DFT results

| formula | symmetry | case | experimental value | theory | remark | result |
|---|---|---|---|---|---|---|
| VSnS4 | Cmmm | at 2 GPa | - | MS2 | - | theoretical Eg 0.0 eV |
| trigonal Pt₂Cu₃ | No. 164 | in the Pt₂Al₃ lattice | - | r2SCAN | doubtful | average DOS within approximately ±0.2 eV of the Fermi level 0.679 states/eV per atom |
| 2H-SiC | No. 186 | -1% uniaxial strain parallel to [0001] | unstrained SiC (4H, P63mc): static permittivity 9.76 | PBE | - | low-frequency dielectric constant 11 |
| monoclinic ordered Ta₀.₅Nb₀.₅MoIr₂Si₂ | No. 6 | - | - | PBE | - | net magnetic moment μ 0.1 μ_B/atom |
| trigonal ordered Mg₀.₃₇₅Cd₀.₂₅Zn₀.₃₇₅O | No. 156 | +3% uniaxial strain parallel to [11̄00] | - | PBE | - | unit-cell edge length a 3.422 Å; unit-cell parameter c 21.66 Å; mass per unit volume 4.798 g/cm³; mean nearest-neighbor separation 2.016 Å; d_min(O–first shell) 1.985 Å; maximum distance from O to its first-shell neighbors 2.242 Å |
| cubic SrSnO₃ | No. 221 | 2.5 GPa | SrSnO3 (Pnma) at ambient pressure: volume 13.13 Å³/atom (diffraction) | r2SCAN | - | volume 13 Å3/atom |
| In3GaSe3S | - | sheet, +1.2% biaxial strain in its plane | - | LDA | - | electron affinity (EA) 4.7 eV |
| CdZnTe2 | P-4m2 | - | - | PBE0 | - | theoretical minimum direct energy gap 2.384 eV |
| rhombohedral ordered Ge₂.₅Si₀.₅N₄ | No. 166 | +2% isotropic strain within the (101̄0) plane | - | HSE06@PBE | - | theoretical minimum direct energy gap 3.013 eV |
| tetragonal In₂FeF₄ | No. 139 | - | - | PBEsol | - | formation energy -1.7 eV per atom |
| monoclinic ordered Ge₁.₅Si₁.₅N₄ | No. 9 | - | - | MACE-MPA-0 (machine-learned potential) | - | Debye temperature from elastic constants 722.3 K |
| cubic antiperovskite Ca₃GeO | No. 221 | - | volume 21.14 Å³/atom (diffraction) | revPBE+D3(BJ) | - | volume 20 Å3/atom |
| BaCaCr2O6 | P4/mmm | spins ferromagnetic | - | PBEsol+U | - | net magnetic moment μ 0.4 μ_B/atom |
| tetragonal Cu₂ZnTiS₄ | No. 82 | - | - | PBE | - | formation energy -0.8 eV per atom |
| SrCaTi2O6 | I-42m | at 2 GPa | - | rigid-ion Morse (force field) | - | volume 12 Å3/atom |
| trigonal ZrSnS₃Se | No. 156 | - | - | PET-OMAD-S+D3(BJ) (machine-learned potential) | - | volume 21 Å3/atom |